Calculations on RbCo2Se2 [I4/mmm] with PET-OMat-S (machine-learned potential) yield a volume of 21.2 Å^3/atom.

With SCAN, we obtain for MgCdS2 [P-4m2] a volume of 23.8 Å^3/atom.

With PBEsol, we obtain for Ca₂Zn₂SiGe [P6̄m2] a volume of 20.7 Å^3/atom.

Experiment gives InNbO4 (P2/c) a volume of 11.96 Å³/atom (diffraction). Calculations on indium niobate [P2/c] with PBEsol yield a volume of 12.1 Å^3/atom.

Calculations on cesium rubidium strontium antimonide (CsRbSr₂Sb₂) [P4mm] with optB88-vdW yield a volume of 47.3 Å^3/atom.

With rigid-ion Morse (force field), we obtain for ordered Sn₀.₅Ge₀.₅O₂ [Pmmm] a volume of 10.7 Å^3/atom.

Calculations on cadmium mercury zinc telluride (CdHgZn₃Te₅) [R3m] with r2SCAN+D4 yield a volume of 30.8 Å^3/atom.

With r2SCAN, we obtain for potassium rubidium lithium telluride (KRb₃Li₄Te₄) [I4mm] a volume of 32.0 Å^3/atom.

With r2SCAN, we obtain for Hf2Ta2NbC5 [I4/mmm] a volume of 11.6 Å^3/atom.

Calculations on CoNi₃Cu₄ intermetallic [Fmm2] with PBEsol yield a volume of 10.9 Å^3/atom.

Experiment gives AgAlO2 (P63/mmc) a volume of 11.09 Å³/atom (diffraction). Calculations on delafossite AgAlO2 [R-3m] with PBEsol+D3(BJ) yield a volume of 10.7 Å^3/atom.

With PBEsol, we obtain for silver gold oxide (Ag₃AuO₆) [P1] a volume of 12.6 Å^3/atom.

Calculations on barium strontium chromium oxide (BaSrCrO₄) [P2₁/m] with r2SCAN yield a volume of 16.9 Å^3/atom.

With SevenNet-l3i5 (machine-learned potential), we obtain for W5Ag [Cmmm] a volume of 16.4 Å^3/atom.

With PBEsol, we obtain for magnesium aluminum gallium oxide (MgAlGaO₄) [Imma] a volume of 10.0 Å^3/atom.

Calculations on LiPbTeF [P4/nmm] with HSE06 yield a volume of 22.0 Å^3/atom.

Experiment gives BiVO4 (I41/amd) a volume of 14.63 Å³/atom (diffraction). With PBEsol, we obtain for tetragonal zircon bismuth vanadate a volume of 14.2 Å^3/atom.

Calculations on PbVO₃Cl [Pnma] with r2SCAN+rVV10 yield a volume of 15.6 Å^3/atom.

Calculations on Sc₄Ga₂AlBN₈ [P1] with PET-MAD-S 1.6 (machine-learned potential) yield a volume of 10.8 Å^3/atom.

With PET-OMat-S (machine-learned potential), we obtain for PuCoC2 [Amm2] a volume of 12.2 Å^3/atom.

Calculations on niobium nickel arsenide (Nb₂NiAs) [P2₁/m] with r2SCAN yield a volume of 15.4 Å^3/atom.

Calculations on MgZr₂Rh intermetallic [P4mm] with r2SCAN yield a volume of 19.6 Å^3/atom.

With PBEsol, we obtain for yttrium gallium copper oxide (YGaCu₂O₄) [Imm2] a volume of 13.0 Å^3/atom.

With SOGGA11, we obtain for yttrium bismuth telluride (Y₄BiTe₃) [Cmmm] a volume of 30.0 Å^3/atom.